Task: estimate the BLYP result for tetragonal Cs2MnCl5Br in I4mm (120° spin-spiral state).
Answer: largest local magnetic moment (spin contribution) 2.924 μB and energy relative to the solution from a ferromagnetic initial guess -1.171 meV per Mn atom

Task: estimate the r2SCAN result for trigonal Cu2FeAlO4 in P-3m1 ((10-10) plane strained biaxially by +3%).
Answer: largest local magnetic moment (spin contribution) 4.062 μB

Q: What does r2SCAN give for trigonal BaMoAsO6 in P-31c?
A: The largest local magnetic moment (spin contribution) is 0.802 μB.

Task: estimate the MS1 result for tetragonal Cs2MoF5 in P4/mmm.
Answer: largest local magnetic moment (spin contribution) 2.538 μB

Q: What does HSE06 give for CaFeOS in Cmc21?
A: The largest local magnetic moment (spin contribution) is 3.465 μB.

Q: What does PBEsol+U give for rhombohedral Ca3NiMnO6 in R-3c (remark: not the ground state)?
A: The largest local magnetic moment (spin contribution) is 3.035 μB.
Measurements on it find an ordered moment of 2.2 μB (for Mn, neutron powder diffraction).

Task: estimate the vdW-DF result for tetragonal C4H12Cl2CoN20 in P4nc (at 4 GPa).
Answer: largest local magnetic moment (spin contribution) 0.873 μB

Q: What does HSE06 give for tetragonal Cu2GaMnSe4 in I-42m?
A: The largest local magnetic moment (spin contribution) is 4.301 μB.

Task: estimate the LDA result for rhombohedral Mn3WO6 in R-3 (uniaxial strain ∥ [11-20]: -1.5%, transverse dimensions constant) (remark: not the ground state).
Answer: largest local magnetic moment (spin contribution) 4.246 μB
In experiments on unstrained Mn3WO6 (Ni3TeO6-type, R3), the ordered moment is 4.2 μB (for Mn, 5 K, neutron powder diffraction).

Q: What does PBEsol+U give for Ag2MnSiSe4 in I-4 (on the lattice of Na2MnSiSe4)?
A: The largest local magnetic moment (spin contribution) is 4.552 μB.

Task: estimate the HSE06 result for monoclinic NiBiF5 in C2/c (90° spin-spiral state).
Answer: largest local magnetic moment (spin contribution) 1.794 μB and energy relative to the FM-initialized state -5.562 meV per Ni atom

Q: What does HSE06 give for cubic Cr4PdAlS8 in F-43m (parallel magnetic moments)?
A: The largest local magnetic moment (spin contribution) is 3.011 μB.

Task: estimate the HSE06 result for Cu4O3 in I41/amd (-0.8% biaxial strain in the (110) plane).
Answer: largest local magnetic moment (spin contribution) 0.724 μB
Experimentally, Cu4O3 (I41/amd) has an ordered moment of 0.46 μB (for Cu, on Cu²⁺, the only magnetic site, by neutron diffraction, on a natural single crystal).

Task: estimate the AM05 result for Li2MnSiSe4 in I-42m (+2.25% biaxial strain in the (001) plane).
Answer: largest local magnetic moment (spin contribution) 4.264 μB

Task: estimate the r2SCAN result for Gd3SbO3 in C2/m (remark: not the ground state).
Answer: largest local magnetic moment (spin contribution) 6.918 μB

Q: What does HSE06 give for cubic Mn6FeInO2 in Fm-3m ((001) plane strained biaxially by -3.6%)?
A: The largest local magnetic moment (spin contribution) is 4.110 μB.

Task: estimate the r2SCAN0 result for monoclinic Cu2MnSiS3Se in Cm (at 7.5 GPa).
Answer: largest local magnetic moment (spin contribution) 4.474 μB

Task: estimate the PBEsol+SOC result for tetragonal RbLi2CrO4 in I-42m (magnetic moments reversed on every other (101) plane).
Answer: largest local magnetic moment (spin contribution) 0.881 μB, maximum on-site orbital magnetic moment (absolute value) 0.018 μB and energy referenced to the state obtained from a ferromagnetic (FM) initial guess 2.05 meV per Cr atom

Task: estimate the PBEsol result for tetragonal BaSrFe2O6 in P4/mmm (UUD spin structure).
Answer: largest local magnetic moment (spin contribution) 2.835 μB, average DOS within approximately ±0.4 eV of the Fermi level 0.311 states/eV per atom and spin polarisation in the vicinity of the Fermi level -9.86 %

Q: What does v2-sregTM give for CuAgBiF8 in Cm (-2.25% uniaxial strain along [100])?
A: The largest local magnetic moment (spin contribution) is 0.746 μB.

Task: estimate the HSE06 result for monoclinic BaCuMnTe3 in P21/m.
Answer: largest local magnetic moment (spin contribution) 4.236 μB

Q: What does HSE06+D3(BJ) give for hexagonal vanadium disulfide (VS2) in P-6m2 (constrained to the MoS2 lattice)?
A: The largest local magnetic moment (spin contribution) is 1.145 μB.

Q: What does rVV10+SOC give for RuF2Br2 in Cmmm (remark: not the ground state)?
A: The largest local magnetic moment (spin contribution) is 1.481 μB and the maximum on-site orbital magnetic moment (absolute value) is 0.070 μB.

Q: What does HSE06 give for CsMnFeO6 in P-31c (remark: not the ground state)?
A: The largest local magnetic moment (spin contribution) is 2.885 μB.

Q: What does N12 give for tetragonal MgV2O4 in I41/amd (at 10 GPa)?
A: The largest local magnetic moment (spin contribution) is 1.478 μB.
Experiment gives MgV2O4 (I41/amd) at ambient pressure an ordered moment of 0.7 μB (for V, neutron diffraction).

Task: estimate the r2SCAN result for monoclinic cobalt metaborate (CoB2O4) in C2/c (parallel magnetic moments).
Answer: largest local magnetic moment (spin contribution) 2.664 μB

Task: estimate the PBEsol+SOC result for monoclinic MnPdSeS3 in Cm (+1.6% [010] uniaxial strain).
Answer: largest local magnetic moment (spin contribution) 2.822 μB and maximum on-site orbital magnetic moment (absolute value) 0.009 μB

Task: estimate the revPBE0 result for triclinic InCrBF6 in P1 (UUD spin structure).
Answer: largest local magnetic moment (spin contribution) 3.682 μB and magnetic energy difference ΔE vs. the FM-start calculation -0.045 meV per Cr atom

Task: estimate the r2SCAN result for monoclinic Mg2MnIBr5 in Cm (magnetic moments reversed on every other (110) plane).
Answer: largest local magnetic moment (spin contribution) 4.594 μB

Q: What does HSE06 give for monoclinic MnS6F2 in C2/m (magnetic moments reversed on every other (010) plane)?
A: The largest local magnetic moment (spin contribution) is 4.266 μB.

Q: What does HISS give for C2H4N2NiO4 in P21/c (remark: not the ground state)?
A: The largest local magnetic moment (spin contribution) is 1.781 μB.

Task: estimate the LDA result for C14H24N2NiO15P4 in C2/c (at 1 GPa).
Answer: largest local magnetic moment (spin contribution) 1.520 μB